Calculated properties

TaN [P-62m], (10-10) surface, 7.5 Å film
functional: PBEsol
E_surf: 2.97 J/m^2

monoclinic Si4 W3 Zr2 [C2/m, no. 12]
functional: rev-vdW-DF2
N(E) within ~0.4 eV of E_F: 0.542 states/eV per atom

rhombohedral scandium(III) telluride [R-3m, no. 166], 2D sheet, 3 layers
functional: r2SCAN
E_vac − E_VBM: 5.48 eV

cubic C3 N1 Ti4 [Pm-3m, no. 221]
functional: GFN1-xTB (tight binding)
polycrystalline transverse sound velocity: 5.133 km/s
elastic-constant Debye temperature T_D: 799.6 K

C, As substituting for C in a sheet, 1 in 54
functional: PBE
remark: doubtful
ΔE_sub: 3.93 eV

tetragonal N3 Ti2 Zr1 (110) surface [I4/mmm, no. 139], 4.4 Å film
functional: MACE-MPA-0 (machine-learned potential)
E_surf: 1.39 J/m^2

orthorhombic Ca1 Li1 N1 (010) surface [Pnma, no. 62], 3.6 Å film
functional: HSE06@PBE
E_vac − E_VBM: 3.13 eV

Sb6SSe4Te4 [Cm], sheet, 1 layer
functional: r2SCAN+D3(BJ)
remark: doubtful
CBM depth below vacuum: 4.49 eV

monoclinic Bi3 Sb1 Te6 [Pm, no. 6], 2D sheet, 1 layer
functional: PBE+D3(BJ)
energy of cleavage: 0.45 J/m^2

monoclinic F6 La1 Lu1 [P2/m, no. 10], hafnium substituting for lanthanum (Hf_La), 1 in 4
functional: PBE
total spin moment m_s of the cell: 1 Bohr magnetons
maximum site-projected spin moment: 0.690 Bohr magnetons

trigonal Cd2 Hg1 S2 Se1 (11-20) surface [P3m1, no. 156], 8.6 Å film
functional: Stillinger-Weber (force field)
E_surf: 0.78 J/m^2

stishovite (silica)
functional: CHGNet 0.3.0 (machine-learned potential)
average volume per atom: 8.0 Å³/atom
expt.: volume = 7.77 Å³/atom (300 K, diffraction)